Simulation summary

TaMoCN [R3m]; optB88-vdW; volume per atom: 10.9 Å³/atom
K2NbO6Ta [Imm2, no. 44], biaxially strained by +1% in the (010) plane; DFT (PBEsol); volume per atom: 12.9 Å³/atom
AgCuTlInS4 [I-4], on the lattice of AgCuTlInSe4; PET-OMat-S (machine-learned potential); lowest zone-center optical phonon frequency (negative if imaginary): 35.21 cm-1
As4Ir4Se3Te [R3, no. 146]; mBEEF; formation energy: -0.50 eV/atom
IrNiSi2 [Pmn21, no. 31]; mBEEF; electronic density of states near the Fermi level (within about 0.2 eV): 0.161 states/eV per atom
P5Y [P21/m, no. 11], -0.8% strain applied along the [010] axis; hybrid DFT (HSE06); lowest zone-center optical phonon frequency (negative if imaginary): 107.4 cm-1
CdMg2Te4Zn [P-4m2, no. 115], +3% biaxial strain parallel to (110), zero out-of-plane strain; hybrid DFT (HSE06); computed Eg^dir: 2.101 eV
As2LaMgNi2 [P-3m1, no. 164]; HISS; volume per atom: 17.0 Å³/atom
NiV [P2/m, no. 10]; DFT (r2SCAN); volume per atom: 11.6 Å³/atom
SSc4SeTe4 [Pm, no. 6]; r2SCAN+D3(BJ); harmonic mean of the directional hole effective masses: 0.310 m0
AgPd4Sr [F-43m, no. 216]; hybrid DFT (HSE06) (remark: doubtful: it includes the strain energy of another functional's geometry); formation energy: -0.41 eV/atom
N4NbTiV2 [P3m1, no. 156]; PBEsol+DMFT; largest long-lived d-shell local moment in the paramagnetic state: 0.314 μB; maximum equal-time d-shell moment: 1.810 μB; quasiparticle mass enhancement factor m*/mb: 1.330
Nb2VB4 [Immm]; optB88-vdW (remark: doubtful: it includes the strain energy of another functional's geometry); formation energy: -0.68 eV/atom
A15 V3Sn [Pm-3n], +0.5% biaxial strain in the (001) plane; r2SCAN+SOC; volume per atom: 15.1 Å³/atom [measured: unstrained V3Sn (Pm-3n): volume = 14.99 Å³/atom (diffraction)]
BNi4P [P4/mmm, no. 123]; DFT (PBEsol); computed energy gap: 0.00 eV
KNa2Sb [Fm-3m, no. 225], biaxially strained by +1.6% in the (001) plane; DFT (PBEsol); computed Eg^dir: 0.664 eV [measured: KNa2Sb (cubic, Fm-3m): band gap = 1.0 eV (p-type photocathode)]